DFT results

Task: estimate the PBE+D3(BJ) result for WMo₃S₅Se₃ (space group Cm, monoclinic) (-0.75% biaxial strain in the (100) plane).
Answer: computed smallest valence-to-conduction band gap at the same k-point 1.336 eV

Task: estimate the PBE+D2 result for rutile-type silicon dioxide (+3% uniaxial strain along [100]).
Answer: computed smallest valence-to-conduction band gap at the same k-point 5.306 eV
In experiments on unstrained SiO2 (P42/mnm), the optical gap is 8.75 eV (single crystal, 290 K, optical absorption threshold).

Task: estimate the PBE+D3(BJ) result for SbSI (space group P21/m) (-1.5% uniaxial strain along [100], other dimensions held).
Answer: computed smallest valence-to-conduction band gap at the same k-point 1.482 eV
In the lab, unstrained SbSI (phase not stated) shows a smallest direct gap of 2.03 eV (thermoabsorption).

Q: What does HSE06 hybrid DFT give for marcasite-type ruthenium diantimonide (+1.5% biaxial strain in the (100) plane)?
A: The computed smallest valence-to-conduction band gap at the same k-point is 1.234 eV.
In experiments on unstrained RuSb2 (orthorhombic marcasite-type, Pnnm), the smallest direct gap is 0.79 eV (single crystal, along c, infrared reflectivity).

Task: estimate the DFT-LDA result for Ga₂Al₃BN₆ (space group Cm, monoclinic).
Answer: computed smallest valence-to-conduction band gap at the same k-point 3.282 eV

Task: estimate the HSEsol result for ScAlO3 (space group I4/mcm).
Answer: computed smallest valence-to-conduction band gap at the same k-point 4.449 eV

Task: estimate the PBEsol0 result for Li₈PbGeO₈ (space group Amm2, orthorhombic).
Answer: computed smallest valence-to-conduction band gap at the same k-point 4.148 eV

Q: What does WC give for NaBiZr₂O₆ (space group P4/mmm, tetragonal)?
A: The computed smallest valence-to-conduction band gap at the same k-point is 2.394 eV.

Task: estimate the DFT (PBEsol) result for wurtzite aluminum nitride.
Answer: computed smallest valence-to-conduction band gap at the same k-point 4.076 eV
In the lab, it shows a band gap of 6.2 eV (2H, direct).

Q: What does HSE06@PBE give for rutile GeO2 (space group P42/mnm) (started as rutile)?
A: The computed smallest valence-to-conduction band gap at the same k-point is 3.154 eV.
In the lab, it shows a band gap of 4.68 eV (rutile).

Task: estimate the HSE06@PBE result for ZnHfP₂ (space group R3m, rhombohedral).
Answer: computed smallest valence-to-conduction band gap at the same k-point 2.428 eV

Task: estimate the DFT (PBEsol) result for MgCdZn₂O₄ (space group P3m1, trigonal) (-1.5% biaxial strain in the (0001) plane).
Answer: computed smallest valence-to-conduction band gap at the same k-point 0.349 eV

Task: estimate the PBE0@PBE result for Ba2BiTaO6 (space group R-3) (+2% biaxial strain in the (0001) plane, other dimensions held).
Answer: computed smallest valence-to-conduction band gap at the same k-point 4.481 eV
Experimentally, Ba2BiTaO6 (R-3) has a band gap of 3.2 eV (film, 40 nm, optical absorption).

Q: What does DFT-LDA give for Ge₃Cl₈ (space group P2₁/c, monoclinic) (-1.6% uniaxial strain along [010])?
A: The computed smallest valence-to-conduction band gap at the same k-point is 1.502 eV.

Task: estimate the GW (G0W0 from PBE) result for CdZnF4 (space group Cmmm).
Answer: computed smallest valence-to-conduction band gap at the same k-point 6.111 eV

Task: estimate the GFN1-xTB (tight binding) result for Si₄C (space group Cm, monoclinic) (+1% biaxial strain in the (0001) plane) (remark: doubtful: the gap is so narrow that the bands may be crossed or inverted).
Answer: computed smallest valence-to-conduction band gap at the same k-point 0.093 eV